Calculated properties

SG4 predicts that PdSe2 (space group Pa-3, #205) (at 16 GPa) (remark: without LO-TO splitting) has an ω_max(Γ) of 259 cm-1. As measured, PdSe2 (orthorhombic puckered pentagonal layered, Pbca) at ambient pressure has a highest zone-centre phonon of 271.5 cm⁻¹ (300 K, Raman).

r²SCAN+rVV10 gives TiMnTe4 (space group P-3m1, #164) (+0.75% shear strain between [11-20] and [0001]) (remark: without LO-TO splitting) an ω_max(Γ) of 271 cm-1.

DFT (PBEsol) predicts that TiOsIrAl (space group F-43m, #216) (remark: without LO-TO splitting) has an ω_max(Γ) of 333 cm-1.

vdW-DF2 gives NiAl3 (space group C2/m, #12) (+2% uniaxial strain along [100]) (remark: doubtful: it relaxed to a cell whose proportions differ from the given one's by over 8%; without LO-TO splitting) an ω_max(Γ) of 367 cm-1.

PET-OMat-S (machine-learned potential) gives Zr8In (space group I4/mmm, #139) (on the lattice of Ti8In) (remark: without LO-TO splitting) an ω_max(Γ) of 245 cm-1.

DFT (PBEsol) predicts that Ba2GeSiN4 (space group I-4, #82) (remark: without LO-TO splitting) has an ω_max(Γ) of 856 cm-1.

DFT (PBEsol) gives ZrCoZn (space group Cmcm, #63) (+1.6% uniaxial strain along [001], other dimensions held) (remark: without LO-TO splitting) an ω_max(Γ) of 253 cm-1.

DFT (PBEsol) gives CoAgCu3 (space group R3m, #160) (remark: without LO-TO splitting) an ω_max(Γ) of 260 cm-1.

MACE-MPA-0 (machine-learned potential) predicts that Rh2Zn4GeSi (space group P-6m2) (remark: without LO-TO splitting) has an ω_max(Γ) of 300 cm-1.

DFT (r2SCAN) predicts that BaSr2TiSn2O9 (space group P3m1, #156) (remark: without LO-TO splitting) has an ω_max(Γ) of 807 cm-1.

hybrid DFT (HSE06) predicts that Ag2Zn3Al3 (space group R32, #155) (remark: without LO-TO splitting) has an ω_max(Γ) of 354 cm-1.

DFT (r2SCAN) gives CaZrPbO5 (space group P-1, #2) (+2.4% uniaxial strain along [100], other dimensions held) (remark: without LO-TO splitting) an ω_max(Γ) of 683 cm-1.

PET-OMat-S (machine-learned potential) gives Nb2Rh (space group I4/mcm, #140) (remark: without LO-TO splitting) an ω_max(Γ) of 294 cm-1.

DFT (r2SCAN) gives NaAgGa2S4 (space group I-4, #82) (remark: without LO-TO splitting) an ω_max(Γ) of 366 cm-1.

PET-MAD-S 1.6 (machine-learned potential) predicts that MgZrNi2 (space group Fm-3m, #225) (+1.5% shear strain between [001] and [110]) (remark: without LO-TO splitting) has an ω_max(Γ) of 298 cm-1.

PET-OMat-S (machine-learned potential) predicts that NbFePt2 (space group P4/mmm) (remark: without LO-TO splitting) has an ω_max(Γ) of 199 cm-1.